Simulation summary

We ran PET-MAD-S 1.6 (machine-learned potential) on ZrTiV2Si2 (P4mm) and found that its average volume per atom is 15.4 Å3/atom.

When PbCd4S3Se2 (C2/m) is calculated with PET-OMat-S (machine-learned potential), the lowest Γ-point phonon frequency excluding acoustic modes (imaginary reported as negative) is 29.16 cm⁻¹.

When ordered GaAs$_{0.4}$Sb$_{0.6}$ (R3m, No. 160) is calculated with MACE-MPA-0 (machine-learned potential), the average volume per atom is 27.4 Å3/atom.

We ran r2SCAN meta-GGA on chalcopyrite AgAlSe$_{2}$ (I$\bar{4}$2d, No. 122) (at a pressure of 1.5 GPa) and found that its lowest Γ-point phonon frequency excluding acoustic modes (imaginary reported as negative) is 22.18 cm⁻¹, its average ε$_{∞}$ is 6.125 and its long-wavelength index of refraction (isotropic average) is 2.475. Experimentally, AgAlSe2 (chalcopyrite, I-42d) at ambient pressure has a refractive index of 2.47.

We ran PET-MAD-S 1.6 (machine-learned potential) on Be$_{2}$Sn$_{2}$P$_{3}$Bi (C2, No. 5) and found that its bulk modulus B is 66 GPa.

When CaMoO$_{4}$ (P2/c, No. 13) is calculated with AM05, the average volume per atom is 12.8 Å3/atom. In experiments on CaMoO4 (I41/a), the volume is 12.99 Å³/atom (298 K, diffraction).

We ran DFT (PBEsol) on ZnCuGaAl (Cmme) and found that its average volume per atom is 14.3 Å3/atom.

We ran SevenNet-0 (machine-learned potential) on Ni$_{3}$In$_{2}$Se$_{2}$ (R$\bar{3}$m, No. 166) (at a pressure of 4 GPa) (remark: without LO-TO splitting) and found that its top zone-centre optical mode is 332 cm⁻¹.